Calculations on RuMnBa2O6 (space group R-3m, rhombohedral) with r2SCAN meta-GGA (remark: the magnetic order is undecided) yield a maximum local moment m_max of 2.43 μ_B, a saturation magnetization of 0.09 T and an E(lowest non-FM order) − E(FM) of -81 meV per magnetic atom.

With r2SCAN+U, we obtain for K2Na4Fe2O5 (space group P42/mnm) a maximum local moment m_max of 3.18 μ_B, a saturation magnetization of 0.00 T and an E(lowest non-FM order) − E(FM) of -85 meV per magnetic atom.

Calculations on Al2MnGe (space group Cmcm, orthorhombic) with r2SCAN meta-GGA yield a maximum local moment m_max of 1.91 μ_B, a saturation magnetization of 0.00 T, an unsigned degree of spin polarisation at E_F of 0.00 % and an E(lowest non-FM order) − E(FM) of -146 meV per magnetic atom.

Calculations on beta-manganese dioxide (space group P4_2/mnm, tetragonal) with B3LYP yield a maximum local moment m_max of 2.49 μ_B, a saturation magnetization of 0.00 T and an E(lowest non-FM order) − E(FM) of -38.5 meV per magnetic atom. In experiments on it, the ordered moment is 2.34 μB (rutile, for Mn, neutron scattering).